First-principles data

1. LaPO4 [P2_1/c]: Boltzmann equation in r2SCAN share of the lattice thermal conductivity that is tunnelling between modes at 300 K by the Boltzmann equation in r2SCAN 9.28 %, ratio of the best direction's lattice thermal conductivity to the worst's at 300 K by the Boltzmann equation in r2SCAN 1.56, lattice thermal conductivity in its worst direction at 300 K by the Boltzmann equation in r2SCAN 2.78 W/(m K), mean width of the phonons, as a share of their frequency, at 300 K by the Boltzmann equation in r2SCAN 1.76 %, mean lattice thermal conductivity in r2SCAN at 300 K 3.42 W/(m K); vs lab value: thermal conductivity = 3.61 W/(m K) (polycrystal, 298 K, from thermal diffusivity)
2. La2Zr2O7 [C2/m], (110)-oriented surface: r²SCAN surface energy 0.99 J/m2
3. Tb2O2Te [I4/mmm]: r²SCAN shear modulus 44 GPa, Young's modulus 112 GPa
4. Sc2C [P-3m1]: PBEsol energy of formation -0.46 eV/atom
5. TaPt [P4/mmm]: r²SCAN density 19.36 g/cm³, energy above competing phases -16 meV/atom, cohesive energy 7.51 eV/atom, states at Fermi level 0.50 per eV per atom
6. Cu2BeGeS4 [I-42m], gap: HSE06, wavelength: 589, thickness: 500: r2SCAN with independent particles and HSE06's gap spread of the onset of absorption between polarisations 0.41 eV, absorption coefficient at 589 nm 2.79 per μm, limiting solar efficiency of a film 500 nm thick 24.5 %, electronic permittivity by independent particles 6.81
7. Sc6RuTe2 [P-62m], (11-20)-oriented surface: r²SCAN surface energy 0.94 J/m2
8. Al8SbAs7 [F-43m], (331) surface: r²SCAN (remark: may be polar) surface energy 1.03 J/m2
9. Rb2SbF5 [Cmcm], gap: HSE06, wavelength: 589, thickness: 500: r2SCAN with independent particles and HSE06's gap, at long wavelengths long-wave refractive index by independent particles 1.53, long-wave birefringence by independent particles 0.052
10. Ba2Cr2Ti4O13 [C2/m]: r2SCAN+U bulk modulus 142 GPa
11. weberite-type Ca2Sb2O7: r²SCAN volume 12.7 Å³/atom; vs lab value: Ca2Sb2O7 (Fd-3m): volume = 12.27 Å³/atom (diffraction)
12. Ba3V2O8 [R-3m]: r2SCANh computed band gap 5.15 eV; vs lab value: optical gap = 3.57 eV (powder, diffuse reflectance edge)
13. Ba2TiOF6 [Cc]: DD-r2SCANH with spin-orbit coupling excess of the least direct gap over the band gap by DD-r2SCANH 0.00 eV
14. pyrochlore Lu2Mn2O7: r2SCAN+U density 8.04 g/cm³, energy above competing phases -66 meV/atom
15. Fe4Ni5 [I4/mmm], (107)-oriented surface: r²SCAN work function 4.76 eV
16. Tl2Te3O7 [P-1]: r2SCANh computed band gap 3.73 eV